Calculated properties

GGA-PBEsol gives tetragonal RbCaAs (space group P4/nmm) a formation energy per atom of -0.85 eV/atom. GGA-PBE predicts that cubic NaO₄Cl has a formation energy per atom of -0.41 eV/atom. In the lab, NaO4Cl (Cmcm) shows a formation enthalpy of -383.3 kJ/mol (298.15 K, evaluated thermochemical table). r2SCAN+D4 gives cubic K₅Na₃S₄ (space group P4̄3m) (remark: doubtful: it includes the strain energy of another functional's geometry) a formation energy per atom of -1.23 eV/atom. MACE-MPA-0 (machine-learned potential) predicts that cubic LaGa₆ (space group Pm3̄m) has a formation energy per atom of 0.21 eV/atom. MACE-MPA-0 (machine-learned potential) gives Nb2VCN2 (space group P-6m2) a formation energy per atom of -0.65 eV/atom. GGA-PBEsol predicts that trigonal MoTa₂C₃ (space group P3̄m1) has a formation energy per atom of -0.42 eV/atom. PET-MAD-S 1.6 (machine-learned potential) predicts that tetragonal SnCu₂ (space group I4/mmm) has a formation energy per atom of 0.13 eV/atom. r²SCAN predicts that rhombohedral NaO₃Br (space group R3m) (remark: doubtful) has a formation energy per atom of -0.61 eV/atom. Experiment gives NaO3Br (P213) a formation enthalpy of -334.1 kJ/mol (298.15 K, National Bureau of Standards evaluation of thermochemical measurements). GGA-PBEsol gives trigonal ZrTa₂C₃ (space group P3̄m1) a formation energy per atom of -0.79 eV/atom. r²SCAN predicts that cubic AlGa₃P₄ (space group P4̄3m) (remark: doubtful: it includes the strain energy of another functional's geometry) has a formation energy per atom of -0.57 eV/atom. GGA-PBEsol gives orthorhombic Rb₆TeSe₂ (space group Immm) a formation energy per atom of -1.03 eV/atom. r²SCAN predicts that hexagonal Mo₃ZrN₄ (space group P6̄m2) has a formation energy per atom of -0.62 eV/atom. GGA-PBEsol predicts that L12 HfAl₃ has a formation energy per atom of -0.39 eV/atom. In the lab, HfAl3 (I4/mmm) shows a formation enthalpy of -148 kJ/mol, or -0.3835 eV/atom (powder, 300 K, high-temperature direct drop calorimetry). r2SCAN+rVV10 predicts that Zr2VCN2 (space group P3m1) has a formation energy per atom of -1.46 eV/atom. r²SCAN predicts that hexagonal WNbAlC (space group P6̄m2) has a formation energy per atom of -0.33 eV/atom. r²SCAN predicts that cubic Cu₃Sn (space group Pm3̄m) (remark: doubtful: it includes the strain energy of another functional's geometry) has a formation energy per atom of 0.07 eV/atom. As measured, Cu3Sn (phase not stated) has a formation enthalpy of -30.1 kJ/mol.